crystal  symmetry  case  lab value  theory  remark  result
Al₄SbBi₃  P4̄3m  -  -  AM05  without LO-TO splitting  top optical phonon 321 cm⁻¹
SrAg₂GaSn  Imm2  -  -  PET-OMAD-S (machine-learned potential)  -  shear modulus (Hill average) 23.58 GPa; Young's modulus (Hill average) 62.23 GPa; Poisson's ratio (Hill average) 0.319; longitudinal speed of sound in a polycrystal 3.512 km/s; transverse speed of sound in a polycrystal 1.810 km/s; elastic Debye temperature 213.1 K
α-disodium disulfide  -  -  -  HSE06 hybrid DFT  -  calculated band gap 2.0 eV
SbSO  I4/mmm  -1% uniaxial strain along [110]  -  HISS  without LO-TO splitting  top optical phonon 568 cm⁻¹
ordered Pt₃In₀.₅Al₀.₅  P4/mmm  -  -  HSE06 hybrid DFT  -  elastic constant C33 317.6 GPa; elastic constant C44 92.78 GPa; Poisson's ratio (Hill average) 0.346; longitudinal speed of sound in a polycrystal 4.364 km/s; transverse speed of sound in a polycrystal 2.117 km/s; elastic Debye temperature 285.1 K
ZnPbAs₂  I4̄2d  at 2 GPa  -  MACE-MPA-0 (machine-learned potential)  without LO-TO splitting  top optical phonon 256 cm⁻¹
K2PtCl6-type K₂RuBr₆  -  -  -  SevenNet-l3i5 (machine-learned potential)  -  longitudinal speed of sound in a polycrystal 2.154 km/s; transverse speed of sound in a polycrystal 1.067 km/s; elastic Debye temperature 111.7 K
Hf₂AlSiGe  Imm2  -  -  PET-OMat-S (machine-learned potential)  -  bulk modulus 128 GPa
hexagonal FeGe  P6/mmm  +1.5% biaxial strain in the (10-10) plane  unstrained FeGe (P213): volume 12.89 Å³/atom (diffraction)  DFT (PBEsol)  -  volume 14 Å³ per atom
Ga₄In₂PSb₅  P3m1  -  -  r2SCAN meta-GGA  -  lowest optical phonon at the zone centre (negative if imaginary) 26.83 cm⁻¹
niobium(II) oxide  Pm3̄m  +3% biaxial strain in the (110) plane, other dimensions held  -  r2SCAN meta-GGA  -  mean distance to the nearest neighbour 2.141 Å; shortest distance from O to its first shell of neighbours 2.141 Å; longest distance from O to its first shell of neighbours 2.172 Å
TiCoSi  P4/nmm  at 5 GPa  -  DFT-LDA  -  volume 12 Å³ per atom
BaPbSe₂  P4/mmm  -  -  r2SCAN meta-GGA  -  lowest optical phonon at the zone centre (negative if imaginary) -71.99 cm⁻¹; mean electronic relative permittivity 9.690; long-wavelength refractive index (mean over directions) 3.113
MgLu₂HfO₆  R3̄  -  -  DFT-LDA  without LO-TO splitting  top optical phonon 693 cm⁻¹
copper monoxide  P4₂/mmc  -  CuO (C2/c): shear modulus 47 GPa (polycrystal, measured elastic data extrapolated to full density), Young's modulus 125 GPa (polycrystal, measured elastic data extrapolated to full density)  r2SCAN meta-GGA  -  density of states within about 0.2 eV of the Fermi level 0.552 states/eV per atom; mean Fermi velocity 2.968 10⁵ m/s; shear modulus (Hill average) 22.39 GPa; Young's modulus (Hill average) 64.24 GPa; elastic constant C11 223.9 GPa; elastic constant C12 86.41 GPa
hexagonal tricobalt nitride  -  -2.25% biaxial strain in the (11-20) plane, other dimensions held  -  HSE06 hybrid DFT  -  net moment 1.0 μB per atom
CdZn₂Te₃  Cc  +1.5% biaxial strain in the (001) plane  -  DFT (PBEsol)  -  lowest optical phonon at the zone centre (negative if imaginary) 35.61 cm⁻¹
NbMo₄Si  Amm2  -1% uniaxial strain along [001]  -  AM05  -  calculated band gap 0.0 eV
Cs4Na2Li2TeSe3  Fmm2  at 6 GPa  -  B3LYP  -  volume 28 Å³ per atom
BaCaCdSb2  Cmc21  -  -  DFT (PBEsol)  without LO-TO splitting  top optical phonon 215 cm⁻¹
InBi₃Ta₄O₁₆  P1  -  -  DFT (PBEsol)  -  static permittivity 46
Al₅NPAs₃  Cm  -  -  r²SCAN0+SOC  -  calculated band gap 2.2 eV
PbSiGe₂  C2/m  +3% uniaxial strain along [010], other dimensions held  -  r2SCAN meta-GGA  -  density of states within about 0.2 eV of the Fermi level 0.053 states/eV per atom; energy relative to the unstrained cell 7.584 meV/atom; uniaxial stress, positive in tension 3.010 GPa
BaB₂HfO₆  R3̄  -1% uniaxial strain along [11-20]  -  M05-2X  -  calculated smallest direct gap 9.843 eV